HgRuBr2F4 (C2/m) was studied in r2SCAN+rVV10, where its theoretical least direct gap equals 0.84 eV and its theoretical band gap with spin-orbit coupling equals 0.78 eV. In the lab, Ba2CdB6O12 (R-3) shows a band gap of 4.59 eV (powder, UV-vis-NIR diffuse reflectance). rhombohedral Ba2CdB6O12 (R-3) was studied in GW (G0W0 from r2SCAN), where its theoretical least direct gap equals 7.93 eV, its quasiparticle weight at valence top equals 0.80, its quasiparticle weight at conduction bottom equals 0.86, its theoretical band gap with spin-orbit coupling equals 7.37 eV and its theoretical least direct gap with spin-orbit coupling equals 7.92 eV. monoclinic KRhBr4 (C2/c) was studied in HSE, where its theoretical least direct gap equals 2.93 eV and its theoretical band gap with spin-orbit coupling equals 2.79 eV. Within r2SCAN+U, tetragonal ZnMnRuO6 (P4_2nm) is found to have a theoretical least direct gap of 0.28 eV. Within HSE, orthorhombic arsenic trifluoride (Pna2_1) is found to have a theoretical least direct gap of 6.84 eV and a theoretical band gap with spin-orbit coupling of 6.70 eV. Rb3KBe2F8 (P-3m1) was studied in r²SCAN, where its theoretical least direct gap equals 7.42 eV. Within HSE, orthorhombic BiCdVO5 (Pna2_1) is found to have a theoretical least direct gap of 3.93 eV, a theoretical band gap with spin-orbit coupling of 3.73 eV and a theoretical least direct gap with spin-orbit coupling of 3.73 eV. Within HSE, rhombohedral aluminum monoxycarbide (R-3m) is found to have a theoretical least direct gap of 1.76 eV and a theoretical band gap with spin-orbit coupling of 1.76 eV. Within GW (G0W0 from r2SCAN), rhombohedral barium zirconium borate (R-3c) is found to have a theoretical least direct gap of 7.15 eV, a quasiparticle weight at valence top of 0.78, a quasiparticle weight at conduction bottom of 0.82, a theoretical band gap with spin-orbit coupling of 7.15 eV and a theoretical least direct gap with spin-orbit coupling of 7.15 eV. Within HSE, tetragonal GdCuOS (P4/nmm) is found to have a theoretical least direct gap of 2.76 eV. Within HSE, monoclinic RaEuAgS3 (C2/m) is found to have a theoretical least direct gap of 0.20 eV. rhombohedral Yb2MgRuO6 (R-3) was studied in r²SCAN, where its theoretical least direct gap equals 0.19 eV and its theoretical band gap with spin-orbit coupling equals 0.18 eV. tetragonal NaPdPS4 (I4/mcm) was studied in HSE, where its theoretical least direct gap equals 2.56 eV and its theoretical band gap with spin-orbit coupling equals 2.25 eV. CsLuZnS3 (Cmcm) was studied in HSE, where its theoretical least direct gap equals 3.74 eV and its theoretical band gap with spin-orbit coupling equals 3.65 eV. cubic Cs2KCuCl6 (Fm-3m) was studied in HSE, where its theoretical least direct gap equals 1.93 eV. Within HSE, orthorhombic ordered CaTe0.8S0.2 (Immm) is found to have a theoretical least direct gap of 2.47 eV, a theoretical band gap with spin-orbit coupling of 2.00 eV and a theoretical least direct gap with spin-orbit coupling of 2.26 eV. triclinic C6H15Cu6NS5 (P-1) was studied in r2SCAN+rVV10, where its theoretical least direct gap equals 1.66 eV. Within r2SCAN+U, monoclinic Cr2TiO5 (C2/c) is found to have a theoretical least direct gap of 2.06 eV. Within HSE, Ca3Mn2Ge3O12 (I41/a) is found to have a theoretical least direct gap of 2.87 eV. Within HSE, hexagonal WMoTeSe3 (P-6m2) is found to have a theoretical least direct gap of 1.04 eV, a theoretical band gap with spin-orbit coupling of 0.85 eV and a theoretical least direct gap with spin-orbit coupling of 0.85 eV. PbBeCrF6 (P1) was studied in HSE, where its theoretical least direct gap equals 3.94 eV and its theoretical band gap with spin-orbit coupling equals 3.57 eV. triclinic C7H7N3O6 (P-1) was studied in r2SCAN+rVV10, where its theoretical least direct gap equals 2.48 eV. Within HSE, triclinic C16H16N2O3 (P-1) is found to have a theoretical least direct gap of 3.39 eV and a theoretical band gap with spin-orbit coupling of 3.38 eV. Within r2SCAN+U, Li2NiMn3O8 (P4332) is found to have a theoretical least direct gap of 2.59 eV.